Calculated properties

Crystal; Symmetry; System; Functional; Remark; Result; measured
manganese chromium phosphide MnCrP2; P63/mmc, No. 194; -; WC; -; "N(E) within ~0.2 eV of E_F 0.633 states/eV per atom; DOS spin polarization near E_F -5.75 %; largest local spin magnetic moment μ_spin 1.256 μ_B"; -
Rb2CuPo2; Ibam, No. 72; +1.5% (001) biaxial strain; r2SCAN; -; "N(E) within ~0.2 eV of E_F 0.907 states/eV per atom; strain energy per atom 1.685 meV per atom; average in-plane stress (σ_xx + σ_yy)/2 (tensile > 0) 0.456 GPa"; -
Ce2N2Cl5; Cmmm, No. 65; at 4 GPa; HSE06; doubtful; N(E) within ~0.2 eV of E_F 0.398 states/eV per atom; -
MoC; F-43m; -; MS2; -; mean atomic volume 12.7 Å³/atom; -
barium nickel oxide BaNiO2; Cmcm, No. 63; +1.6% (100) biaxial strain; HSE06; -; "computed E_g^dir 2.981 eV; m_h* (harmonic average over directions) 1.780 mₑ; average in-plane stress (σ_xx + σ_yy)/2 (tensile > 0) 2.788 GPa"; -
In3Al2P4Sb; R3m, No. 160; -; r²SCAN+D3(BJ); -; computed E_g^dir 0.774 eV; -
IrPt4 intermetallic; Immm, No. 71; -; PBEsol; -; N(E) within ~0.2 eV of E_F 1.505 states/eV per atom; -
strontium hexafluorotitanate; R-3m, No. 166; -; PBEsol; -; computed E_g^dir 4.455 eV; -
C7H7FO4; P-1, No. 2; -; rVV10; -; bulk elastic modulus 11 GPa; -
europium dicarbide; C2/c, No. 15; -; HSE06; -; formation energy from the elements -0.06 eV atom⁻¹; EuC2 (phase not stated): formation enthalpy = -15 kcal/mol, or -0.217 eV/atom (298 K)
Ru3Co2Al5 intermetallic; R-3m, No. 166; at 6 GPa; PBEsol; -; "reflectance at 589 nm 47.67 %; real refractive index (589 nm) 2.969; optical constant k at λ = 589 nm 2.635; real refractive index (193 nm) 2.599; optical constant k at λ = 193 nm 1.671"; -
Pb2Ti4O9F2; C2/m, No. 12; +1% (010) biaxial strain; PBE0; -; computed VBM–CBM gap 4.49 eV; unstrained Pb2Ti4O9F2 (C2/m): band gap = 3.0 eV (powder, UV-visible diffuse reflectance)
MgCd3S3Se; Pmmm, No. 47; +1.5% (100) biaxial strain; PBEsol; -; computed VBM–CBM gap 0.00 eV; -
Mn4Fe2InGa intermetallic; Pmmm, No. 47; -; PBEsol; -; mean atomic volume 12.5 Å³/atom; -
sodium lutetium silver chloride NaLuAg2Cl6; R3, No. 146; at 6 GPa; r2SCAN; -; electron effective mass m* 0.43 mₑ; -
4H-GeC; P63mc; -4.5% uniaxial strain along [0001]; HSE06; -; computed VBM–CBM gap 2.55 eV; -
Pt2Ag5Au5 intermetallic; Pmmm, No. 47; [010] axis strained uniaxially by -1%; r2SCAN; -; computed VBM–CBM gap 0.00 eV; -
copper cadmium mercury iodide Cu4CdHgI8; Amm2, No. 38; -; GFN1-xTB (tight binding); -; mean atomic volume 33.2 Å³/atom; -
tungsten mononitride; P63mc, No. 186; -; HSE06; -; "N(E) within ~0.2 eV of E_F 0.525 states/eV per atom; average Fermi velocity 5.516 10⁵ m/s"; -
chromium(III) oxychloride; -; 2D form, uniaxial ΔL/L_0 = +0.5% along the in-plane direction orthogonal to a shortest lattice vector; LAK; -; ionization energy 6.79 eV; -
Sn2SeTe; -; 2D form, in the unit cell of Ge2SeTe; sX-LDA; -; computed VBM–CBM gap 0.00 eV; -
scandium cobalt aluminum germanide Sc2CoAl4Ge2; I4/mmm, No. 139; -; HSE06; -; computed VBM–CBM gap 0.00 eV; -
CdGa2SiO6; P-6m2, No. 187; in the unit cell of ZnGa2SiO6; r²SCAN+D3(BJ); -; N(E) within ~0.2 eV of E_F 0.068 states/eV per atom; -
TaS2H; R3m; -; r²SCAN+D3(BJ); -; formation energy from the elements -1.07 eV atom⁻¹; -